Compound, Space group, Case, Theory, Remark, Result, expt.
akimotoite (magnesium metasilicate), R-3, -, GGA-PBEsol, -, cell length a 4.748 angstrom; cell length c 13.58 angstrom; crystal density 3.773 g/cc; mean NN distance 1.818 angstrom; average distance between Si and its 6 nearest neighbours 1.803 angstrom, "a = 4.735, c = 13.576 Å (akimotoite (ilmenite type), 298 K, after decompression from high-pressure run), density = 3.8 g/cm³ (ilmenite, 298 K)"
ordered In0.5Al0.5Se, Cm, -, PBE+D3(BJ), -, cell length a 11.37 angstrom; unit-cell edge length b 3.941 angstrom; cell length c 13.63 angstrom, -
VMn7N2 (vanadium manganese nitride), P4/mmm, -, LDA, doubtful, cell length a 5.144 angstrom; cell length c 3.738 angstrom; crystal density 7.783 g/cc; mean NN distance 1.972 angstrom; average distance between N and its 6 nearest neighbours 1.835 angstrom, -
HfZr, R-3m, -, GGA-PBE, -, cell length a 3.187 angstrom; cell length c 15.62 angstrom, -
MgCu2O3, Pmmn, -, GGA-PBEsol, -, cell length a 4.024 angstrom; unit-cell edge length b 9.312 angstrom; cell length c 3.181 angstrom, "a = 4, b = 9.35, c = 3.19 Å (diffraction, on the paper's own axes)"
Ge5HfN8, I-4, -, r²SCAN, -, cell length a 6.963 angstrom; cell length c 6.916 angstrom, -
Na2Al2SiGe, P4mm, "Zr replacing Na (next to 4 Al, 4 Ge, 4 Na and 1 Si), 1 in 8", GGA-PBE, -, cell length a 4.200 angstrom; cell length c 7.284 angstrom; average distance from the impurity site to the 13 nearest atoms 3.267 angstrom; relative change in volume per atom 0.046 %, -
ordered GaTe0.25Se0.75, P3m1, "Si replacing Ga (site 1 of 4), 6.25% Si", PBE+D3(BJ), -, cell length a 3.874 angstrom; cell length c 15.84 angstrom; average distance from the impurity site to the 4 nearest atoms 2.400 angstrom; relative change in volume per atom -0.256 %, -
Al2PCl2Br, P2/m, "Ti replacing Al (next to 2 Br, 1 Cl and 1 P), 1 in 8", PBE+D3(BJ), -, cell length a 6.707 angstrom; unit-cell edge length b 3.754 angstrom; cell length c 12.81 angstrom; average distance from the impurity site to the 4 nearest atoms 2.416 angstrom; relative change in volume per atom 0.327 %, -
rock-salt zirconium nitride, -, "S replacing N, 1 in 16", r²SCAN, -, cell length a 4.635 angstrom; average distance from the impurity site to the 6 nearest atoms 2.495 angstrom; relative change in volume per atom 3.096 %, -
Ba2TiZrO6 (barium titanium zirconium oxide), Fm-3m, "Bi replacing Zr, 1 in 4", GGA-PBEsol, -, cell length a 8.211 angstrom; average distance from the impurity site to the 6 nearest atoms 2.185 angstrom; relative change in volume per atom 1.649 %, -
Cd2Sn2GeO8, P-1, "Cr substituting for Sn, 1 in 4", r²SCAN, -, cell length a 3.094 angstrom; unit-cell edge length b 7.222 angstrom; cell length c 8.145 angstrom; average distance from the impurity site to the 6 nearest atoms 1.950 angstrom; relative change in volume per atom -2.941 %, -